First-principles data

Within DFT-r2SCAN, SnCSi₂O₈ (C2) is found to have an average electron effective mass of 0.65 m_e. Within DFT-PBEsol, TiNb3Li4 (Im-3m) (-1% biaxial strain in the (111) plane) is found to have a calculated band gap of 0.00 eV. GeSe₂ (Ibam) (cell parameters taken from SiSe₂) was studied in r2SCAN+D3(BJ), where its average nearest-neighbor distance equals 2.357 Å and its average Ge-site bond length (4 nearest neighbors) equals 2.357 Å. TaWS4 (P-3m1) (+2.4% biaxial strain in the (0001) plane) was studied in DFT-PBE (remark: doubtful), where its DOS near EF (about ±0.4 eV) equals 0.326 states/eV per atom. Within DFT-PBE, Nb₂CoInS₂ (Pm) ((001) biaxial strain, ε = +1.5%) is found to have a unit-cell edge length a of 5.331 Å, a unit cell dimension b of 3.338 Å, a lattice constant c of 6.092 Å, a ρ of 6.929 g/cm3, an average nearest-neighbor distance of 2.359 Å and a shortest center-to-vertex distance in the In coordination polyhedron of 2.579 Å. Within DFT-PBEsol, a sheet of ZrSnS4 (remark: without LO-TO splitting) is found to have a highest phonon wavenumber at q = 0 (without LO–TO splitting) of 347 cm^-1. Within WC, a 2D sheet of TiSn₂S₃Se₃ (uniaxial strain of +1% parallel to the shortest primitive vector, no Poisson relaxation) (remark: doubtful) is found to have a work function φ of 6.00 eV. MoCrNi₂ (P4/mmm) ((001) biaxial strain, ε = +2.4%) was studied in DFT-PBE (remark: doubtful), where its unit-cell edge length a equals 2.612 Å, its lattice constant c equals 7.316 Å, its ρ equals 8.827 g/cm3, its average nearest-neighbor distance equals 2.534 Å, its shortest center-to-vertex distance in the Mo coordination polyhedron equals 2.612 Å and its longest Mo bond length in the first coordination shell equals 2.694 Å. Within PBE+D3(BJ), CdPbO₂ (P2₁/m) is found to have a formation enthalpy of -0.94 eV per atom. AgNiSbCl (R3m) was studied in DFT (LDA), where its atomic volume equals 18.6 Å³/atom. Within GLLB-SC, Si2GeO6 (C222) (+1.6% uniaxial strain along [100], other dimensions held) is found to have a calculated band gap of 7.66 eV. Within rigid-ion Morse (force field), SnSiO₄ (I4₁md) is found to have an atomic volume of 10.2 Å³/atom. Al₂InN₃ (I4/mmm) was studied in DFT-PBE, where its calculated minimum direct band gap equals 2.851 eV. Within DFT-PBEsol, Ga3B3N5As (Cm) (on the lattice of Al3B3N5As) is found to have an average nearest-neighbor distance of 1.646 Å and an average Ga-site bond length (3 nearest neighbors) of 1.856 Å. Within DFT-PBEsol, MgCd2ZnS4 (P3m1) (P3m1 order with 40% unlike pairs) is found to have a unit-cell edge length a of 3.994 Å, a lattice constant c of 13.14 Å, a ρ of 4.049 g/cm3 and an average nearest-neighbor distance of 2.419 Å. TaNbO₄ (Cmmm) (at p = 5 GPa) was studied in DFT-PBE, where its atomic volume equals 11.8 Å³/atom. Within PBE0@PBE, Hg₂ZnTe₃ (C2) ((001) biaxial strain, ε = +1%) is found to have a calculated band gap of 1.80 eV. BN (F-43m) (+2% biaxial strain in the (001) plane) was studied in PBE+D4, where its static dielectric constant ε0 equals 7.1. Experiment gives unstrained BN (F-43m) a static permittivity of 7.1 (300 K, infrared reflectivity). YHF (F4̄3m) (at p = 8 GPa) was studied in DFT-PBE, where its DOS near EF (about ±0.2 eV) equals 0.390 states/eV per atom and its average vF equals 4.565 10⁵ m/s. Within MACE-MPA-0+D3(BJ) (machine-learned potential), K₂Hg₂AsSb (P6̄m2) is found to have a formation enthalpy of -0.34 eV per atom. Within DFT (LDA), cubic PbHfO₃ (relaxed from Pm-3m) is found to have an atomic volume of 13.6 Å³/atom. In experiments on PbHfO3 (Pbam), the volume is 13.97 Å³/atom (diffraction). WMoS2Se2 (P3m1) (+2% biaxial strain in the (0001) plane) was studied in r2SCAN+rVV10, where its atomic volume equals 19.9 Å³/atom. Within PW91, CoNiB (Ima2) is found to have a DOS near EF (about ±0.2 eV) of 1.006 states/eV per atom, a spin polarization P close to the Fermi level of -33.90 % and a maximum site-projected spin moment of 0.393 Bohr magnetons. monoclinic CoGe (C2/m) (+1.5% shear strain between [010] and [100]) was studied in DFT-PBEsol, where its average nearest-neighbor distance equals 2.363 Å, its shortest center-to-vertex distance in the Co coordination polyhedron equals 2.341 Å and its longest Co bond length in the first coordination shell equals 2.679 Å. Within r2SCAN+D3(BJ), W4SeTe7 (Pm) (+4.5% biaxial strain in the (001) plane, other dimensions held) is found to have an average nearest-neighbor distance of 2.739 Å, a shortest center-to-vertex distance in the W coordination polyhedron of 2.667 Å and a longest W bond length in the first coordination shell of 3.000 Å. Within MACE-MPA-0 (machine-learned potential), Zr2CN (C2/m) (-0.8% uniaxial strain along [010]) is found to have an energy relative to the unstrained structure of 1.011 meV per atom and a σ (uniaxial, tension positive) of -3.175 GPa. Ti₃Fe₃Sn₂ (P6̄m2) (cell parameters taken from Mn₃Fe₃Sn₂) was studied in DFT-PBEsol, where its DOS near EF (about ±0.2 eV) equals 1.183 states/eV per atom, its spin polarization P close to the Fermi level equals -8.90 % and its maximum site-projected spin moment equals 1.201 Bohr magnetons. Within DFT-PBEsol, VO2 (Pbca) (on the lattice of TiO2) is found to have an average nearest-neighbor distance of 1.855 Å and an average V-site bond length (6 nearest neighbors) of 1.955 Å. Within DFT-PBEsol, Rb₄CuSbBr₃ (P6̄m2) is found to have a DOS near EF (about ±0.2 eV) of 0.294 states/eV per atom. Within MS2, TiTaRu₂ (P4/mmm) is found to have a formation enthalpy of -0.57 eV per atom. Within DFT-r2SCAN, L21 LuAu₂In ((001) biaxial strain, ε = +3%) is found to have a calculated band gap of 0.00 eV. CdPbSe2 (P4mm) was studied in r2SCAN+rVV10, where its ρ equals 7.169 g/cm3, its average nearest-neighbor distance equals 2.768 Å, its unit-cell edge length a equals 5.268 Å, its lattice constant c equals 3.986 Å and its average Pb-site bond length (4 nearest neighbors) equals 3.035 Å.